Calculated properties

| Compound | Symmetry | Case | Theory | Remark | Result | experiment |
|---|---|---|---|---|---|---|
| SbI3/Bi2Te2S heterobilayer | - | - | r²SCAN+rVV10 with HSE06 band edges | this method failed a lab check: barrier for holes | hole barrier from the bottom layer into the top layer 0.852 eV | - |
| Zn3AgIr2 | Cmmm, #65 | - | r2SCAN meta-GGA | - | Vzz(Ir) -5.62 ×10²¹ V/m²; asymmetry parameter of the electric field gradient at Ir 0.12; magnitude of e²qQ/h at the Ir site 111 MHz; position of the highest-frequency peak in the iridium NQR spectrum 55.6 MHz | - |
| SnRh2SrP | P4/nmm, #129 | - | r2SCAN meta-GGA | - | shear modulus G 39.7 GPa; elastic modulus (E) 107 GPa; Poisson's ratio (μ) 0.35; bulk modulus B 114 GPa; universal anisotropy index A^U 0.59 | - |
| Ba3LaRh2O9 | P-3m1 | - | HSE06 hybrid DFT | - | calculated VBM–CBM gap 0.49 eV | - |
| Ba3PS | P21/m, #11 | - | HSE06 hybrid DFT | - | calculated VBM–CBM gap 0.78 eV | - |
| barium carbonate (BaCO3) | R3m, #160 | T = 300 K | r2SCAN meta-GGA | - | phonon thermal conductivity 3.1 W/m·K; lattice contribution to thermal conductivity in the isotopically pure limit 3.2 W/m·K; κph with boundary scattering for 100 nm grains 2.5 W/m·K; lattice thermal diffusivity αL 1.7 mm²/s; heat-capacity-weighted anharmonic phonon linewidth as a percentage of frequency 2.4 | BaCO3 (Pnma): thermal conductivity 2.3 W/(m K) (polycrystal, 99% dense, 308 K, steady state) |
| Mn2FrF6 | Imma, #74 | - | r²SCAN+U | - | shortest Mn–F bond length 1.91 angstrom; shortest Fr–F bond length 3.13 angstrom | - |
| SnCo | P63/mmc, #194 | - | r²SCAN with spin–orbit coupling | - | magnetocrystalline anisotropy K 0.28 MJ/m³; magnetic anisotropy energy (MAE) 0.060 meV per magnetic atom | - |
| I-42d ZnGeAs2 (100) on top of I-42d CdSnP2 (100), fit 2 | - | - | r²SCAN+rVV10 | - | interfacial dipole 0.76 eV | - |
| HgCuK2F6 | I4/m, #87 | - | r²SCAN+U | - | Vzz(Hg) -21.4 ×10²¹ V/m²; asymmetry parameter of the electric field gradient at Hg 0.00; magnitude of e²qQ/h at the Hg site 200 MHz; position of the highest-frequency peak in the mercury NQR spectrum 100 MHz | - |
| monoclinic copper germanium sulfide | Cc, #9 | geometry optimized with r2SCAN | G0W0@PBE | - | calculated VBM–CBM gap 0.73 eV | band gap 1.65 eV (powder, 295 K, quantum-efficiency edge) |
| ZnPt2ScSr | I-4m2, #119 | - | r2SCAN meta-GGA | - | Vzz(Pt) -24.4 ×10²¹ V/m²; asymmetry parameter of the electric field gradient at Pt 0.93 | - |